Simulation summary

Task: estimate the LDA result for TaNbCN (space group P3m1).
Answer: cell volume per atom 13.1 Å³/atom

Q: What does LDA give for half-Heusler LiZnAs (space group F-43m)?
A: The cell volume per atom is 16.3 Å³/atom.

Task: estimate the EAM (force field) result for MoSi2-type TaNi2 (+1% [110] uniaxial strain) (remark: doubtful: it relaxed to a cell whose proportions differ from the given one's by over 8%).
Answer: cell volume per atom 12.8 Å³/atom
In experiments on unstrained TaNi2 (I4/mmm), the volume is 13.23 Å³/atom (diffraction).

Q: What does WC give for AuCd (space group No. 194)?
A: The cell volume per atom is 21.6 Å³/atom.
In experiments on AuCd (Pm-3m), the volume is 18.30 Å³/atom (diffraction).

Q: What does GGA-PBE give for ScAg2 (space group No. 139)?
A: The cell volume per atom is 19.0 Å³/atom.

Task: estimate the PET-OMat-S (machine-learned potential) result for WNb (space group No. 221).
Answer: cell volume per atom 17.1 Å³/atom

Q: What does GGA-PBEsol give for Cs2AgBiCl6 double perovskite (P = 1 GPa)?
A: The cell volume per atom is 29.5 Å³/atom.
Experimentally, Cs2AgBiCl6 (Fm-3m) at ambient pressure has a volume of 31.43 Å³/atom (293 K, diffraction).

Q: What does GGA-PBEsol give for CsCl-type TiRu?
A: The cell volume per atom is 14.1 Å³/atom.
In experiments on it, the volume is 14.42 Å³/atom (diffraction).

Q: What does GGA-PBE give for CaNiBN (space group No. 129)?
A: The cell volume per atom is 11.9 Å³/atom.

Task: estimate the LDA result for rock-salt InN (space group Fm-3m).
Answer: cell volume per atom 12.2 Å³/atom
When InN (P63mc) is measured, the volume is 15.39 Å³/atom (diffraction).

Task: estimate the r²SCAN result for Re3Ga (space group No. 223).
Answer: cell volume per atom 14.6 Å³/atom

Q: What does GGA-PBEsol give for TiAgCuAl (space group No. 99)?
A: The cell volume per atom is 14.7 Å³/atom.

Task: estimate the r²SCAN result for shandite-type Ni3Sn2S2 (-2.4% [0001] uniaxial strain).
Answer: cell volume per atom 16.2 Å³/atom
As measured, unstrained Ni3Sn2S2 (R-3m) has a volume of 16.25 Å³/atom (diffraction).

Task: estimate the GGA-PBEsol result for BeZnS2 (space group No. 160).
Answer: cell volume per atom 16.7 Å³/atom

Q: What does LDA give for antifluorite K2Te?
A: The cell volume per atom is 41.4 Å³/atom.
Experimentally, K2Te (Fm-3m) has a volume of 46.50 Å³/atom (diffraction).

Task: estimate the r²SCAN result for SrMg2N2 (space group No. 164).
Answer: cell volume per atom 14.3 Å³/atom

Q: What does r²SCAN give for rock salt ZrN (space group No. 225) (P = 5 GPa)?
A: The cell volume per atom is 11.8 Å³/atom.
Experiment gives ZrN (Fm-3m) at ambient pressure a volume of 11.99 Å³/atom (diffraction).

Q: What does GFN1-xTB (tight binding) give for zinc blende BP (-0.5% [111] uniaxial strain)?
A: The cell volume per atom is 11.9 Å³/atom.
As measured, unstrained BP (F-43m) has a volume of 11.77 Å³/atom (diffraction).

Q: What does PET-OMAD-S (machine-learned potential) give for Nb4CN3 (space group P4/mmm)?
A: The cell volume per atom is 10.6 Å³/atom.

Task: estimate the r²SCAN result for perovskite CsCdF3.
Answer: cell volume per atom 18.1 Å³/atom

Q: What does LDA give for C15 ZrMo2 (P = 10 GPa)?
A: The cell volume per atom is 16.8 Å³/atom.
Measurements on ZrMo2 (Fd-3m) at ambient pressure find a volume of 18.36 Å³/atom (diffraction).

Q: What does optB88-vdW give for GaAlP2 (space group P-4m2) (+1.2% biaxial strain in the (110) plane)?
A: The cell volume per atom is 21.6 Å³/atom.

Q: What does LDA give for wurtzite BeTe?
A: The cell volume per atom is 21.4 Å³/atom.

Task: estimate the rSCAN result for Si.
Answer: cell volume per atom 20.1 Å³/atom
Experiment gives Si (Fd-3m) a volume of 20.02 Å³/atom (diffraction).